HISS predicts that cubic CuNi4Sc in F-43m, no. 216 (at 4 GPa) has a lowest optical phonon at the zone centre (negative if imaginary) of 124.2 cm⁻¹.
r²SCAN predicts that Mo3Pt in Pm-3n (on the lattice of Nb3Pt) has a mean distance to the nearest neighbour of 2.661 Å and a mean distance from the Mo site to its 14 nearest neighbours of 3.003 Å.
TPSSh gives B20 RuSi (+1% uniaxial strain along [110], other dimensions held) a calculated band gap of 0.68 eV. When unstrained RuSi (P213) is measured, the band gap is 0.26 eV (electrical transport).
GGA-PBEsol gives tetragonal Sr2GeO4 in I4/mmm, no. 139 a highest zone-centre vibration of the computed cell of 742.9 cm⁻¹.
HSE predicts that rhombohedral RbN3 in R-3m, no. 166 has a volume of 24.0 Å³ per atom.
GGA-PBEsol gives CaAl2Si2-type Mg2BaAs2 a calculated smallest direct gap of 1.479 eV.
WC gives orthorhombic PdBa2O4 in Cmmm, no. 65 a lowest optical phonon at the zone centre (negative if imaginary) of 66.59 cm⁻¹.
HSE predicts that tetragonal OsLuSi3 in I4mm, no. 107 has a density of states within about 0.2 eV of the Fermi level of 0.318 states/eV per atom, a shear modulus (Hill average) of 55.21 GPa, a Young's modulus (Hill average) of 146.5 GPa, an elastic constant C11 of 186.5 GPa, an elastic constant C12 of 108.0 GPa and an elastic constant C13 of 110.1 GPa.
HSE predicts that tetragonal AuAg2 in I4/mmm, no. 139 has a volume of 17.6 Å³ per atom.
rev-vdW-DF2 gives trigonal CdPb2I6 in P-31m, no. 162 an elastic constant C13 of 9.33 GPa, an elastic constant C33 of 18.88 GPa, an elastic constant C44 of 4.92 GPa and a Poisson's ratio (Hill average) of 0.312.
optPBE-vdW gives TaPd2 in Immm a lowest optical phonon at the zone centre (negative if imaginary) of 112.8 cm⁻¹.
GGA-PBEsol predicts that rhombohedral LuC3O6H3 in R3m, no. 160 has an energy of formation of -1.47 eV per atom.
EAM (force field) predicts that monoclinic Mo5Ta in P2/m, no. 10 (-2% uniaxial strain along [100]) has a volume of 15.8 Å³ per atom.
GGA-PBEsol gives Ba2CN2Cl2 in C2/m a mean electronic relative permittivity of 3.256 and a long-wavelength refractive index (mean over directions) of 1.805.
GGA-PBEsol predicts that tetragonal Au2Hf in I4/mmm, no. 139 has a resistivity from phonons at 300 K (in the basal plane) of 47.63 μΩ cm, a resistivity from phonons at 300 K (along c) of 54.52 μΩ cm, an electron-phonon coupling constant λ of 0.400 and an electrons' mean free path at 300 K of 6.475 nm.
PET-OMAD-S+D3(BJ) (machine-learned potential) gives LiZnSbO4 in I-4 an elastic constant C44 of 36.04 GPa and a Poisson's ratio (Hill average) of 0.338.